Simulation summary

formula & space group & case & functional & remark & result & experimental value \\
\hline
TiCoAs & Pnma & vanadium dopant on a Ti site, 1 in 8 & DFT-HSE06 & doubtful: it includes the strain energy of another functional's geometry & substitutional energy 0.4 eV & - \\
Hf$_2$VZn (110) surface & P4/mmm & 16.2 Å film & DFT-PBEsol & doubtful & near-Fermi-level density of states (DOS, window half-width ≈ 0.2 eV) 1.214 states/eV per atom; spin polarization P close to the Fermi level 10.34 %; highest spin magnetic moment among all atomic sites 1.350 μ_B & - \\
SrAu$_8$Ag$_3$ & Cm & Li dopant on an Ag site (Li$_{Ag}$) (next to 3 Ag, 12 Au and 1 Sr), 1 in 9 & DFT-r2SCAN & - & near-Fermi-level density of states (DOS, window half-width ≈ 0.4 eV) 0.240 states/eV per atom & - \\
Zr$_2$PdGa (110) surface & P4/mmm & 6.4 Å film & v2-sregTM & - & near-Fermi-level density of states (DOS, window half-width ≈ 0.2 eV) 0.884 states/eV per atom & - \\
CuSnSbSe$_3$ (010) surface & P2$_1$/m & 10.0 Å film & PBEsol+U & doubtful: it includes the strain energy of another functional's geometry & surface energy γ 0.4 J/m^2 & - \\
LiCuAg$_2$Cl$_4$ & I$\bar{4}$2m & - & DFT-r2SCAN & - & onset of the high-absorption region (α ≥ 10/μm) 4.582 eV; reflectance at 589 nm 10.49 %; refractive index n (λ = 589 nm) 1.952; imaginary refractive index (589 nm) 0.095; refractive index n (λ = 193 nm) 2.241; imaginary refractive index (193 nm) 0.497 & - \\
scheelite-type YVO4 & I41/a & neutral Y-on-V antisite, 24-atom cell & DFT-r2SCAN & - & average nearest-neighbor outward relaxation at the defect site 0.397 Å; largest displacement magnitude among host-lattice atoms 0.475 Å & - \\
MgHgSe$_2$ (110) surface & I$\bar{4}$2d & 6.4 Å film & DFT-HSE06 & - & calculated energy band gap 2.4 eV & - \\
Ti$_3$W$_4$ (0001) surface & R$\bar{3}$m & 6.3 Å film & WC & - & near-Fermi-level density of states (DOS, window half-width ≈ 0.2 eV) 1.431 states/eV per atom & - \\
Ag$_2$PdF$_4$ (010) surface & P2$_1$/c & 8.7 Å film & DFT-r2SCAN & - & valence band maximum below the vacuum level 6.2 eV & - \\
WMoCr & P3m1 & neutral W vacancy (14-fold site), 36-atom cell, from the pure elements & DFT-PBEsol & - & formation enthalpy 3.6 eV & - \\
Hf$_6$GaP$_2$ (10$\bar{1}$0) surface & P$\bar{6}$2m & 12.3 Å film & DFT-HSE06 & doubtful: it includes the strain energy of another functional's geometry & surface energy γ 1.9 J/m^2 & - \\
Pd$_5$AgSi & P4/mmm & Cd dopant on an Ag site (Cd$_{Ag}$), 1 in 4 & MS1 & doubtful: it includes the strain energy of another functional's geometry & substitutional energy -0.9 eV & - \\
AgBiF$_4$ (101) surface & P4/mmm & 6.5 Å film & vdW-DF3-opt2 & doubtful: it includes the strain energy of another functional's geometry & surface energy γ 0.4 J/m^2 & - \\
KTlCu2Cl4 & I222 & (010) surface, 11.0 Å film & DFT-HSE06 & - & electron affinity χ 2.6 eV & - \\
Ca$_8$Ga$_2$Si (100) surface & C2/m & 8.5 Å film & MACE-MPA-0 (machine-learned potential) & - & surface energy γ 0.6 J/m^2 & - \\
CsKH$_2$Br$_4$ & I422 & - & DFT-PBEsol & - & bulk modulus B 12 GPa & - \\
In6P2AsSb3 & Pmm2 & - & PBE0 & - & calculated max. energy gap near E$_F$ 0.777 eV; calculated E$_{gap}$ (HOMO-LUMO) 0.777 eV & - \\
Pt2CuAl & Pmmm & neutral Cu vacancy, 32-atom cell, from the pure elements & PET-OMAD-S (machine-learned potential) & - & formation enthalpy 1.0 eV & - \\
ZnSe & P4$_2$/mnm & - & DFT-PBEsol & - & volume 24 Å³/atom & ZnSe (F-43m): volume 22.76 Å³/atom (diffraction) \\
Li4Rh2AlGa & P-4m2 & - & optB88-vdW & - & reflectance at 589 nm 67.27 %; refractive index n (λ = 589 nm) 1.716; imaginary refractive index (193 nm) 1.001 & - \\
Li$_2$MnF$_5$ & C2/c & neutral native Li interstitial (Li$_{i}$), 32-atom cell, from the pure elements & DFT-r2SCAN & - & formation enthalpy -2.8 eV & - \\
Ag$_2$Zn$_2$InGaS$_6$ & P1 & - & DFT-HSE06 & - & median of the energy distribution of optical transitions 6.968 eV & - \\
Nb$_2$CuC MAX phase & - & W dopant on a Nb site (W$_{Nb}$), 1 in 16 & DFT-HSE06 & - & near-Fermi-level density of states (DOS, window half-width ≈ 0.4 eV) 0.486 states/eV per atom & - \\